Within rev-vdW-DF2, V_Be× in BeBr2 (Ibam, #72) (30-atom cell, Be-rich) is found to have a ΔE_f of 4.69 eV.

The (11-20) facet of ScTe2Sb3Se (R3m, #160) (4.2 Å film) was studied in r²SCAN+D3(BJ)-ATM (remark: doubtful: it includes the strain energy of another functional's geometry), where its specific surface energy equals 0.09 J/m².

The (11-20) facet of KScSTe (R3m, #160) (6.1 Å film) was studied in DFT (PBE), where its valence band maximum below the vacuum level equals 4.28 eV.

MgTaNbO6 (P-421m) was studied in DFT (r2SCAN), where its formation energy per atom equals -3.05 eV atom⁻¹.

Within revTPSS, Si_N (next to 4 In and 2 Y) in YIn3N4 (Pm-3m, #221) (1 in 16) is found to have an electronic density of states near the Fermi level (within about 0.4 eV) of 0.183 states/eV per atom.

Within HSE06@PBE, the (11-20) facet of ordered CdS0.5Se0.5 (R3m, #160) (6.3 Å film) is found to have an EA of 3.87 eV.

The (001) facet of beta-tin Si (4.6 Å film) was studied in RPBE (remark: doubtful), where its electronic density of states near the Fermi level (within about 0.2 eV) equals 0.372 states/eV per atom.

beta-Lu2Si2O7 was studied in HSE06@PBE, where its calculated minimum vertical band gap equals 6.621 eV. When it is measured, the optical gap is 7.15 eV (10 K, exciton peak in synchrotron VUV luminescence excitation).

Within MACE-MPA-0+D3(BJ) (machine-learned potential), ordered Cd0.8Hg0.2Te (Imm2, #44) is found to have a Voigt–Reuss–Hill shear modulus of 11.11 GPa and a modulus of elasticity (Hill average) of 30.40 GPa.

Within PET-OMAD-S (machine-learned potential), ordered HgSe0.4Te0.6 (R3m, #160) is found to have an atomic volume of 32.3 Å^3/atom.

Within DFT (PBE), a (001) film of Pd (about 10 Å thick, with Cu for the outermost Pd) is found to have a work function Φ of 4.49 eV.

Nb2AsP (Cm) was studied in DFT (PBE), where its a-axis length equals 12.07 Å, its cell length b equals 3.398 Å, its c-axis lattice parameter equals 6.841 Å, its mass per unit volume equals 7.194 g cm⁻³, its average distance from each atom to its closest neighbor equals 2.561 Å and its β (conventional cell) equals 106.3 deg.

Within DFT (r2SCAN), the (001) facet of moganite (SiO2) (C2/c, #15) (3.4 Å film) is found to have a valence band maximum below the vacuum level of 8.77 eV. Experiment gives SiO2 (amorphous) an ionisation energy of 9.4 eV.

Within PBEsol+D3, a freestanding sheet of LiO4I (I41/a, #88) (1 layer) is found to have a valence band maximum below the vacuum level of 8.40 eV.

Within DFT (PBEsol), N_O (site 3 of 4) in LiScBi2O7 (C2, #5) (7.14% N) is found to have a total magnetic moment per cell of 1 μ_B and a highest spin magnetic moment among all atomic sites of 1.054 μ_B.

The (100) surface of Si3C2Ge (I-4m2) (8.1 Å film) was studied in DFT (PBE), where its electronic density of states near the Fermi level (within about 0.2 eV) equals 0.179 states/eV per atom.

The (100) facet of BiSi2NbO8 (I-4m2, #119) (6.9 Å film) was studied in DFT (PBE), where its calculated energy band gap equals 2.13 eV.

Within DFT (PBEsol), the (010) facet of alpha-HGaO2 (Pnma, #62) (6.0 Å film) is found to have a valence band maximum below the vacuum level of 7.43 eV.

The (001) facet of FeCoP (Pnma, #62) (6.5 Å film) was studied in DFT (PBEsol), where its work function Φ equals 4.63 eV.

The (010) facet of PdNiSi2 (Pmc21, #26) (5.8 Å film) was studied in MACE-MPA-0 (machine-learned potential), where its specific surface energy equals 1.70 J/m².

Within PBE+D3(BJ), Br_S (site 2 of 2) in Zr3S2Se4 (R3, #146) (1 in 8) is found to have an a-axis length of 6.403 Å, a c-axis lattice parameter of 18.01 Å, an average of the 3 shortest interatomic distances from the doping site of 2.819 Å and a relative change in mean atomic volume of 0.472 %.

Within AM05, CoNi4Si10 (Immm) is found to have an electronic density of states near the Fermi level (within about 0.4 eV) of 0.232 states/eV per atom.

Within optB88-vdW, the (010) surface of NbMo (Cmmm) (13.8 Å film) is found to have a work function Φ of 4.74 eV.

Within PET-OMAD-S (machine-learned potential), V12CdHgGe2 (Fm-3, #202) is found to have an atomic volume of 13.8 Å^3/atom.